Calculated properties

crystal, space group, system, functional, result, expt.
Co2Ge3S8, I-4, -, DFT-r2SCAN, formation energy from the elements -0.41 eV atom⁻¹, -
CaMnF5, C2/c, -, DFT-r2SCAN, theoretical density 3.12 g/cc; energy above the lowest-energy combination of other phases 2 meV/atom; cohesive energy 4.83 eV atom⁻¹, -
FGT (Fe3GeTe2), "P63/mmc, hexagonal", -, r2SCAN+rVV10, V/N 19.4 Å^3/atom, -
LiCuBe4, "P63mc, hexagonal", -, DFT-r2SCAN, theoretical density 3.22 g/cc; energy above the lowest-energy combination of other phases 31 meV/atom; cohesive energy 3.49 eV atom⁻¹; density of states at the Fermi energy 0.11 per eV per atom, -
lithium aluminum hydride (LiAlH4), "I41/a, tetragonal", -, DFT-r2SCAN, ε∞ (r2SCAN) 3.77, -
NaMnF3, Pm-3m, -, r2SCAN+U, V/N 14.2 Å^3/atom, NaMnF3 (Pnma): volume = 12.76 Å³/atom (diffraction)
Fe2NiP, I-4, -, DFT-PBE, magnetic moment 1.07 μB/atom, -
CuZn3, "R-3m, rhombohedral", -, DFT-r2SCAN, V/N 13.3 Å^3/atom, -
TlCoF6, P-1, transition: Néel, "r2SCAN+U fit to orders, Monte Carlo", T_N (fit to magnetic configurations) 15 K, -
lithium hexafluorophosphate (LiPF6), "P42/mcm, tetragonal", -, DFT-r2SCAN, theoretical density 3.04 g/cc; energy above the lowest-energy combination of other phases 82 meV/atom; cohesive energy 4.16 eV atom⁻¹, LiPF6 (R-3): density = 2.84 g/cm³
NaGeSbO5, "C2/c, monoclinic", -, DFT-r2SCAN, V/N 12.3 Å^3/atom, volume = 12.21 Å³/atom (diffraction)
CaCr2Se4, "Fd-3m, cubic", -, DFT-r2SCAN, theoretical density 4.49 g/cc; cohesive energy 3.87 eV atom⁻¹, -
lithium sodium sulfate (NaLiSO4), "I-4, tetragonal", -, DFT-HSE06, V/N 12.6 Å^3/atom, "NaLiSO4 (P31c): volume = 11.83 Å³/atom (296 K, diffraction)"
KLuP2S6, P21, -, DFT-r2SCAN, formation energy from the elements -1.09 eV atom⁻¹, -
Ca2YN2, "Pmmn, orthorhombic", -, DFT-r2SCAN, V/N 19.9 Å^3/atom, -
GdPtSn, F-43m, -, DFT-r2SCAN, magnetic moment 2.57 μB/atom, -
CsAg2F6, I422, -, DFT-r2SCAN, formation energy from the elements -1.69 eV atom⁻¹, -
LiSr2Mg2As3, "P63/mmc, hexagonal", -, r2SCAN+rVV10, formation energy from the elements -1.18 eV atom⁻¹, -
GdMgCu2, "Fm-3m, cubic", -, DFT-PBE, magnetic moment 0.00 μB/atom, -
Heusler Au2ZrIn, Fm-3m, -, DFT-PBE, magnetic moment 0.00 μB/atom, -
Ba2SnTeS2, "Cm, monoclinic", -, r2SCAN+rVV10, magnetic moment 0.00 μB/atom, -
Sr2TiVO6, "P4/mmm, tetragonal", "double counting: following, kelvin: 600", "PBEsol+DMFT at 600 K, paramagnetic", paramagnetic DMFT band gap 0.0 eV; DFT+DMFT mass enhancement factor 1.9; Sommerfeld coefficient γ per formula unit from DMFT 19.6 mJ/(mol K²); largest PM-state long-lived site magnetic moment along one axis calculated with DMFT 0.6 Bohr magnetons; max. local √⟨m_z²⟩ (DMFT) 1.58 Bohr magnetons, -
CaCo4O5, "Pbcn, orthorhombic", -, r2SCANh, formation energy from the elements -1.71 eV atom⁻¹, -
LaCuZnAs2, P3m1, -, DFT-PBE, formation energy from the elements -0.72 eV atom⁻¹, -